First-principles data

crystal; symmetry; case; method; remark; result; experimental value
tetragonal CrNi₃Zn₂; P4/mmm, no. 123; -; r²SCAN; -; lowest optical phonon frequency at Γ (imaginary shown as negative) 107.1 1/cm; -
tetragonal SrAuSF; P4/nmm, no. 129; -; r²SCAN; doubtful; "mean clamped-ion dielectric constant 5.916; static refractive index n(0) averaged over directions 2.432"; -
rhombohedral ordered HgSe₀.₈Te₀.₂; R3m, no. 160; uniaxial strain ε = +1.2% along [0001]; r²SCAN; -; "unit-cell parameter a 4.412 Å; cell length c 54.90 Å; density 7.787 g/cc; ⟨dNN⟩ 2.694 Å; shortest bond length from Se to its first coordination sphere 2.660 Å; distance from selenium to the furthest atom in its first coordination sphere 2.702 Å"; -
trigonal SrOs₂O₆; P3̄1m, no. 162; -; GGA-PBEsol; without LO-TO splitting; maximum zone-center phonon frequency (no LO-TO splitting) 654 1/cm; -
rhombohedral Na₂SrPbBr₆; R3, no. 146; fixed Na₂SrPbCl₆ cell; r²SCAN; -; "lowest optical phonon frequency at Γ (imaginary shown as negative) 41.88 1/cm; mean clamped-ion dielectric constant 3.549; static refractive index n(0) averaged over directions 1.884; birefringence Δn (ne − no) -0.033"; -
hexagonal BaZnSi; P6̄m2, no. 187; -; optB88-vdW; -; volume per atom 26.8 Å^3/atom; BaZnSi (P63/mmc): volume = 26.90 Å³/atom (diffraction)
rhombohedral Mg₂HfGeSe₆; R3, no. 146; -; vdW-DF-cx; -; D(E) averaged from about 0.2 eV below to about 0.2 eV above EF 0.159 states/eV per atom; -
Au4Si; I-42m; -; GGA-PBEsol; -; ρλ product along [001] 27.25 10⁻¹⁶ Ω m²; -
trigonal dititanium nitride; P3̄m1, no. 164; fixed Hf₂N cell; GGA-PBEsol; -; mean Fermi speed 2.012 10⁵ m/s; -
zincblende Sn₀.₅Ge₀.₅; -; -; LDA; -; volume per atom 27.7 Å^3/atom; -
trigonal ordered Ga₀.₇₅Al₀.₂₅P₀.₂₅As₀.₇₅; P3m1, no. 156; -; AM05; -; volume per atom 22.1 Å^3/atom; -
orthorhombic copper germanium telluride; Imm2, no. 44; -; r²SCAN; -; "density 6.012 g/cc; ⟨dNN⟩ 2.566 Å; unit-cell parameter a 4.288 Å; cell parameter along the b axis 12.65 Å; cell length c 5.932 Å; average nearest-neighbor distance at the 4-coordinate Te site 2.594 Å"; "a = 4.212 Å (X-ray powder diffraction, on the paper's own axes); Cu2GeTe3 (tetragonal): density = 5.95 g/cm³ (experimental, not X-ray)"